DFT results

Task: estimate the DFT-r2SCAN result for LaNiIn (C2/m).
Answer: density of states at the Fermi level 0.53 per eV per atom

Q: What does r2SCAN+rVV10 give for the 119Sn Mössbauer spectrum of La2SnI8 (C2/m, #12)?
A: The isomeric shift of Sn referred to CaSnO3 or SnO2 is 4.03 mm/s, the electric quadrupole splitting at the tin nucleus is -0.39 mm/s, the electric field gradient (EFG) Vzz at tin nuclei is 4.73 ×10²¹ V/m² and the tin electric field gradient (EFG) asymmetry parameter is 0.14.

Q: What does r2SCAN+rVV10 give for Tl2BiScS4 (P2/m, #10)?
A: The electric field gradient (EFG) Vzz at bismuth nuclei is 3.25 ×10²¹ V/m², the bismuth electric field gradient (EFG) asymmetry parameter is 0.12, the magnitude of CQ(Bi) is 33.1 MHz, the highest zero-field quadrupole resonance frequency of the Bi nuclei is 5.51 MHz, the electric field gradient (EFG) Vzz at scandium nuclei is 0.85 ×10²¹ V/m² and the scandium electric field gradient (EFG) asymmetry parameter is 0.26.

Task: estimate the r2SCAN+rVV10 result for NaPbBi (Cmc21).
Answer: electric field gradient (EFG) Vzz at sodium nuclei 0.32 ×10²¹ V/m², sodium electric field gradient (EFG) asymmetry parameter 0.10, magnitude of CQ(Na) 0.806 MHz, highest zero-field quadrupole resonance frequency of the Na nuclei 0.404 MHz, electric field gradient (EFG) Vzz at lead nuclei 7.25 ×10²¹ V/m² and lead electric field gradient (EFG) asymmetry parameter 0.40

Task: estimate the r2SCAN + spin-orbit coupling result for Ta2RhIrGe2 (Pm, #6).
Answer: energy separation of the spin-split valence bands 0.00 meV, linear-in-k valence-band spin-splitting parameter 0.07 eV Å, conduction-electron spin splitting 0.00 meV and spin-splitting coefficient αCB 0.07 eV Å

Q: What does DFT-HSE06 give for RbK2CuF6 (P21/c)?
A: The computed band gap is 4.3 eV.

Q: What does r2SCAN+U give for MnTaVO6 (P-31c, #163)?
A: The Mn 3d orbital occupancy per atom is 5.1, the centroid of the occupied Mn 3d PDOS (E_VBM = 0) is -2.30 eV, the Ta 5d orbital occupancy per atom is 2.3, the centroid of the occupied Ta 5d PDOS (E_VBM = 0) is -4.74 eV, the V 3d orbital occupancy per atom is 2.8 and the centroid of the occupied V 3d PDOS (E_VBM = 0) is -4.48 eV.

Q: What does DFT-r2SCAN give for MgCo3Ga2 (P4/mmm, #123)?
A: The density of states at the Fermi level is 0.37 per eV per atom.

Task: estimate the DFT-r2SCAN result for Ba2Pt6AlAs (R-3m, #166).
Answer: atomic volume 22 Å³/atom

Task: estimate the DFT-r2SCAN result for Ru2Zn6Ga (C2/m, #12).
Answer: density of states at the Fermi level 0.29 per eV per atom

Q: What does r2SCAN+rVV10 give for Cs2MnVSe4 (Fddd)?
A: The E_form is -1.2 eV per atom.

Task: estimate the r2SCAN+rVV10 result for C3H14FInN2O6P2 (P-1, #2).
Answer: electron effective mass in a direction tilted 9 degrees from the a axis 0.89 m₀, conduction-band effective mass at 13° to the b direction 2.1 m₀ and conduction-band effective mass at 3° from the normal to the (001) plane 12 m₀

Experiment gives Ag2BiO3 (Pnn2) a band gap of 1.25 eV (orthorhombic Pnn2, ceramic, spectroscopic ellipsometry).
Task: estimate the GW (G₀W₀@r2SCAN) result for Ag2BiO3 (Pnn2, #34).
Answer: computed band gap 1.5 eV

Task: estimate the DFT-r2SCAN result for K4RhIr3Se8 (R-3m).
Answer: shortest Ir–Se bond length 2.53 angstrom, shortest Rh–Se bond length 2.54 angstrom and shortest K–Se bond length 3.23 angstrom

Q: What does DFT-HSE06 give for MnTiV4O12 (C2, #5)?
A: The computed band gap is 2.2 eV.

Task: estimate the r2SCAN+rVV10 result for C13H22O (P2_1, #4).
Answer: shortest C–H bond length 1.09 angstrom, shortest C–O bond length 1.22 angstrom and NN C–C separation 1.51 angstrom